Task: estimate the hybrid DFT (HSE06) result for P substituting for O (next to 2 Mg) in MgAc2O4 in I4/mmm (1 in 20).
Answer: unit-cell edge length a 4.052 angstrom, c-axis lattice parameter 13.14 angstrom, avg. dopant–NN distance (2 neighbors) 2.304 angstrom and change in cell volume per atom 5.886 %

Task: estimate the DFT (r2SCAN) result for germanium at the silicon position (5-fold site) in Mg5Si3 in Fmmm (1 in 12).
Answer: unit-cell edge length a 9.532 angstrom, cell length b 9.561 angstrom, c-axis lattice parameter 13.60 angstrom, avg. dopant–NN distance 2.409 angstrom and change in cell volume per atom 0.247 %

Q: What does DFT (r2SCAN) give for Ti3Ir2NiAl3 in P-62m?
A: The unit-cell edge length a is 7.114 angstrom and the c-axis lattice parameter is 3.019 angstrom.

Q: What does DFT (r2SCAN) give for ThIn2PbTe4 in P2/m?
A: The unit-cell edge length a is 7.954 angstrom, the cell length b is 4.589 angstrom and the c-axis lattice parameter is 8.370 angstrom.

Task: estimate the DFT (r2SCAN) result for lead at the antimony position in Ba6PtSb2 in P31m (1 in 6).
Answer: unit-cell edge length a 9.139 angstrom, c-axis lattice parameter 4.994 angstrom, avg. dopant–NN distance (9 neighbors) 3.653 angstrom and change in cell volume per atom 0.515 %

Task: estimate the DFT (r2SCAN) result for platinum at the gold position in TiAu2Cu in P4/mmm (1 in 16) (remark: doubtful: the cells may differ in a second way, such as a distortion that only some of them made, so their differences needn't come from the stated change).
Answer: unit-cell edge length a 3.088 angstrom, c-axis lattice parameter 6.568 angstrom, avg. dopant–NN distance (13 neighbors) 2.836 angstrom and change in cell volume per atom -0.248 %

Task: estimate the DFT (r2SCAN) result for gallium at the silicon position (6-fold site) in Ti2MoC2Si in P3m1 (1 in 8).
Answer: unit-cell edge length a 3.058 angstrom, c-axis lattice parameter 17.77 angstrom and change in cell volume per atom 0.443 %

Q: What does DFT (r2SCAN) give for Y3Ag2Al in P-3m1?
A: The unit-cell edge length a is 5.115 angstrom, the c-axis lattice parameter is 6.318 angstrom, the mass density is 5.910 g/cc, the mean nearest-neighbor separation is 3.084 angstrom and the min. internuclear distance is 3.046 angstrom.

Task: estimate the DFT-PBEsol result for a (10-11) film of diyttrium carbide (about 9 Å thick).
Answer: unit-cell edge length a 3.557 angstrom, cell length b 12.32 angstrom, mean nearest-neighbor separation 2.371 angstrom and thickness t measured between outermost atomic centres 7.487 angstrom

Experimentally, Ag3In (Pm-3m) has a = 4.144 Å (diffraction).
Task: estimate the DFT (r2SCAN) result for L12 Ag3In.
Answer: unit-cell edge length a 4.190 angstrom, mass density 9.895 g/cc, mean nearest-neighbor separation 2.963 angstrom and average bond length from In to its 12 closest atoms 2.963 angstrom

Q: What does DFT (r2SCAN) give for Ga substituting for Zn in Fe3ZnC in Pm-3m (1 in 8)?
A: The unit-cell edge length a is 3.817 angstrom, the avg. dopant–NN distance (12 neighbors) is 2.681 angstrom and the change in cell volume per atom is -0.041 %.

Q: What does DFT (r2SCAN) give for aluminum at the gallium position (site 1 of 2) in Ti8Ga4CN3 in P-3m1 (8.33% Al)?
A: The unit-cell edge length a is 3.020 angstrom, the c-axis lattice parameter is 26.57 angstrom, the avg. dopant–NN distance (12 neighbors) is 2.904 angstrom and the change in cell volume per atom is 0.065 %.

Task: estimate the DFT-PBEsol result for a (100) film of CrRh8 (about 8 Å thick ({110} on the underlying cubic axes)).
Answer: unit-cell edge length a 3.748 angstrom, cell length b 7.978 angstrom, mean nearest-neighbor separation 2.545 angstrom and thickness t measured between outermost atomic centres 6.490 angstrom

Task: estimate the DFT (r2SCAN) result for titanium at the zinc position in cubic spinel zinc gallate (1 in 4).
Answer: unit-cell edge length a 8.381 angstrom, avg. dopant–NN distance (4 neighbors) 2.025 angstrom and change in cell volume per atom 1.927 %

Q: What does DFT (r2SCAN) give for tellurium at the antimony position in CsSnSb in P63mc (1 in 8)?
A: The unit-cell edge length a is 4.539 angstrom, the c-axis lattice parameter is 14.25 angstrom, the avg. dopant–NN distance (3 neighbors) is 3.109 angstrom and the change in cell volume per atom is 0.883 %.

Q: What does DFT (r2SCAN) give for lithium at the copper position in Ba3Au4Cu2 in C2/m (1 in 6)?
A: The unit-cell edge length a is 11.90 angstrom, the cell length b is 4.652 angstrom, the c-axis lattice parameter is 9.204 angstrom, the avg. dopant–NN distance (3 neighbors) is 2.621 angstrom and the change in cell volume per atom is 0.733 %.

Task: estimate the DFT (r2SCAN) result for copper at the gold position in AuGeAs2 in I-42d (1 in 8).
Answer: unit-cell edge length a 5.807 angstrom, c-axis lattice parameter 11.10 angstrom, avg. dopant–NN distance (4 neighbors) 2.378 angstrom and change in cell volume per atom -1.340 %

Task: estimate the hybrid DFT (HSE06) result for cesium at the rubidium position (4-fold site) in Rb2PdO2 in Cmc21 (1 in 12).
Answer: unit-cell edge length a 3.190 angstrom, cell length b 11.50 angstrom, c-axis lattice parameter 10.18 angstrom, avg. dopant–NN distance (4 neighbors) 2.889 angstrom and change in cell volume per atom 1.233 %

Task: estimate the DFT (r2SCAN) result for In5Al2Sb7 in P1.
Answer: unit-cell edge length a 4.557 angstrom, cell length b 4.558 angstrom and c-axis lattice parameter 26.19 angstrom

Q: What does r²SCAN+D3(BJ) give for germanium at the tin position (next to 3 S and 3 Te) in ordered SnS1.5Te0.5 in P3m1 (1 in 8)?
A: The unit-cell edge length a is 3.724 angstrom, the c-axis lattice parameter is 12.40 angstrom, the avg. dopant–NN distance (6 neighbors) is 2.669 angstrom and the change in cell volume per atom is -1.446 %.

Task: estimate the hybrid DFT (HSE06) result for manganese at the iron position in La2FeAlO6 in C2/m (1 in 4) (remark: not the ground state).
Answer: unit-cell edge length a 9.385 angstrom, cell length b 5.451 angstrom, c-axis lattice parameter 5.502 angstrom, avg. dopant–NN distance (6 neighbors) 1.994 angstrom and change in cell volume per atom -0.085 %

In experiments on MoSe2 (P63/mmc), a = 3.288 Å (2H).
Task: estimate the r²SCAN+rVV10 result for 2H-molybdenum diselenide in P63/mmc.
Answer: unit-cell edge length a 3.305 angstrom and c-axis lattice parameter 13.10 angstrom

Task: estimate the DFT-PBEsol result for barium at the rubidium position in RbK2Bi in Fm-3m (1 in 8).
Answer: unit-cell edge length a 8.691 angstrom, avg. dopant–NN distance (8 neighbors) 3.704 angstrom and change in cell volume per atom 2.551 %

Task: estimate the DFT (r2SCAN) result for ordered In0.5Ga0.5As in P-4m2.
Answer: unit-cell edge length a 4.154 angstrom and c-axis lattice parameter 11.84 angstrom

Q: What does DFT (r2SCAN) give for Hg substituting for In in φ-AgIn2 in I4/mcm (1 in 16)?
A: The unit-cell edge length a is 6.841 angstrom, the c-axis lattice parameter is 5.777 angstrom, the avg. dopant–NN distance (15 neighbors) is 3.380 angstrom and the change in cell volume per atom is 0.004 %.

Task: estimate the DFT (r2SCAN) result for indium at the silicon position in CaRhSi in P4/nmm (1 in 8).
Answer: unit-cell edge length a 4.154 angstrom, c-axis lattice parameter 6.992 angstrom, avg. dopant–NN distance (4 neighbors) 2.693 angstrom and change in cell volume per atom 2.958 %

Experiment gives AuIn2 (Fm-3m) a = 6.51 Å (CaF2 type) and a density of 10.3 g/cm³.
Task: estimate the DFT (r2SCAN) result for AuIn2 in Fm-3m.
Answer: unit-cell edge length a 6.566 angstrom, mass density 10.01 g/cc, mean nearest-neighbor separation 2.843 angstrom and min. internuclear distance 2.843 angstrom

Task: estimate the DFT (r2SCAN) result for lithium at the potassium position in RbKHgTe in F-43m (1 in 8).
Answer: unit-cell edge length a 8.436 angstrom, avg. dopant–NN distance (8 neighbors) 3.409 angstrom and change in cell volume per atom -1.248 %

Q: What does DFT (r2SCAN) give for CaLa2Pt2 in P4/mbm?
A: The unit-cell edge length a is 8.040 angstrom, the c-axis lattice parameter is 4.107 angstrom, the mass density is 8.858 g/cc, the mean nearest-neighbor separation is 3.081 angstrom and the min. internuclear distance is 3.074 angstrom.

Q: What does DFT (r2SCAN) give for aluminum at the boron position in AlB2-type niobium diboride in P6/mmm (12.5% Al)?
A: The unit-cell edge length a is 3.235 angstrom, the c-axis lattice parameter is 3.345 angstrom, the avg. dopant–NN distance (3 neighbors) is 2.027 angstrom and the change in cell volume per atom is 9.444 %.

Q: What does DFT (r2SCAN) give for calcium at the strontium position (9-fold site) in Sr3Cu2O7 in I4/mmm (1 in 12)?
A: The unit-cell edge length a is 3.844 angstrom, the c-axis lattice parameter is 19.72 angstrom, the avg. dopant–NN distance (9 neighbors) is 2.574 angstrom and the change in cell volume per atom is -0.802 %.

Q: What does DFT-PBEsol give for selenium at the fluorine position in tetragonal magnesium fluoride (under -1% of biaxial strain in the (001) plane, 1 in 16)?
A: The unit-cell edge length a is 4.579 angstrom, the c-axis lattice parameter is 3.250 angstrom, the avg. dopant–NN distance (3 neighbors) is 2.491 angstrom and the change in cell volume per atom is 5.665 %.